compound; symmetry; theory; V/N [A^3/atom]; experimental value
K2Ag2PdTe3; P-4m2, No. 115; r2SCAN meta-GGA; 29; -
ZnAl31As31Po; R3m; r2SCANh; 23; -
erbium orthoborate; C2/c, No. 15; r2SCAN meta-GGA; 11; volume 10.79 Å³/atom (293 K, diffraction)
Ti5Si3B; P63/mcm; r2SCAN meta-GGA; 14; -
Mg2AlSbO6; R3, No. 146; r2SCAN meta-GGA; 10; -
Ta18Ru7; I4/mmm; r2SCAN meta-GGA; 17; -
CaCu3Pt4O12; Im-3, No. 204; r2SCAN+U; 11; volume 10.50 Å³/atom (diffraction)
ordered Hf0.5Zr0.5OSe; P2_1, No. 4; r2SCAN meta-GGA; 16; -
Ca4WSb4O13; P4/m, No. 83; r2SCAN+rVV10; 17; -
yttrium metaborate; P2_1/c, No. 14; r2SCAN meta-GGA; 10; -
BaBeO2; R-3c, No. 167; r2SCAN meta-GGA; 15; -
Zn3BeS4; Pmn2_1, No. 31; r2SCAN+rVV10; 18; -
Ba4Ir2O9; P-3m1, No. 164; r2SCAN meta-GGA; 16; -
LiZnGa3As4; P-42m, No. 111; r2SCAN meta-GGA; 21; -
Mn2Co3Ni; Cmmm, No. 65; r2SCAN meta-GGA; 12; -
KNaBa7Al12O24Te; R3m, No. 160; r2SCAN meta-GGA; 19; -
CuAlMo2O8; P-1, No. 2; r2SCAN meta-GGA; 20; -
Li2Ca5(CO3)6·2H2O; Pc; HSE06+D3; 11; -
Tl3Si26; P-3m1, No. 164; GGA-PBEsol; 21; -
MgCdSiS4; I-4, No. 82; r2SCAN+rVV10; 24; -
sodium bismuth sulfide; P4_12_12, No. 92; r2SCAN meta-GGA; 24; -
Nb4S; P4/nmm, No. 129; r2SCAN+D4; 18; -
Rb3La2AuS4; R-3m, No. 166; r2SCAN meta-GGA; 32; -
TlAgCd2S4; P222_1, No. 17; r2SCAN+rVV10; 25; -
Zr2Si2Te4Se3; P-1, No. 2; r2SCAN+rVV10; 31; -
Co12Pt17; I-43m; r2SCAN meta-GGA; 14; -
ScZrRe3Al; P63mc; GGA-PBEsol; 17; -
La2RhO4; I4/mmm, No. 139; r2SCAN meta-GGA; 14; -
CuScS2; P3m1; r2SCANh; 18; volume 18.40 Å³/atom (diffraction)
Ca3CrN3; Cmcm, No. 63; r2SCAN meta-GGA; 15; volume 15.72 Å³/atom (diffraction)
Co4Al5Si; C2/m; r2SCAN meta-GGA; 13; -
copper(I) vanadate; Pmn2_1, No. 31; r2SCAN+U; 11; -